* tetragonal Pt₃As (#139): rSCAN DOS within ~0.4 eV of EF 0.500 states/eV per atom
* GaInSeTe, two-dimensional crystal, two layers, turned 180°, Se over In: PBE+D3(BJ) computed lowest direct band-gap energy E_dir 0.209 eV
* rhombohedral InTlCs₂Cl₆ (#160), 2 + 2 superlattice: DFT-PBE cell volume per atom 35.7 Å3/atom
* tetragonal ZnMgO₂ (#115), 2 + 2 superlattice: PET-MAD-S 1.6 (machine-learned potential) cell volume per atom 11.8 Å3/atom
* CuAu-ordered InGaP2 (P-4m2): DFT-PBEsol me* 0.08 m0; vs measured: InGaP2 (alloy, F-43m): electron mass = 0.092 m_e (film, optically detected cyclotron resonance)
* MoTe2, sheet: optB86b-vdW E_vac − E_CBM 3.95 eV
* trigonal NiCoFe (#156): DFT-PBE ΔHf 0.03 eV atom⁻¹
* HgZnSeS (P3m1), 3 + 3 superlattice: MACE-MPA-0 (machine-learned potential) cell volume per atom 25.3 Å3/atom